With DFT-r2SCAN, we obtain for C1b MnNiSb (pressure: 10 GPa) a density of states within about 0.2 eV of the Fermi level of 0.206 states/eV per atom, a mean Fermi velocity of 9.513 10⁵ m/s, a spin polarisation near the Fermi level of 94.01 % and a largest spin moment on one atom of 3.786 μB. When MnNiSb (F-43m) at ambient pressure is measured, the ordered moment is 3.85 μB (for Mn, XMCD sum rules).

With DFT-PBEsol, we obtain for ordered InTe0.5S0.5 in R-3m, No. 166 (pressure: 1 GPa) a change in volume of -1.676 %.

With DFT-PBE, we obtain for zincblende ZnS in F-43m, No. 216 an energy relative to the P3m1 structure of -0.89 meV/atom.

Calculations on Ru5Ni intermetallic in P-6m2, No. 187 with DFT-PBEsol yield a volume of 12.9 Å³ per atom.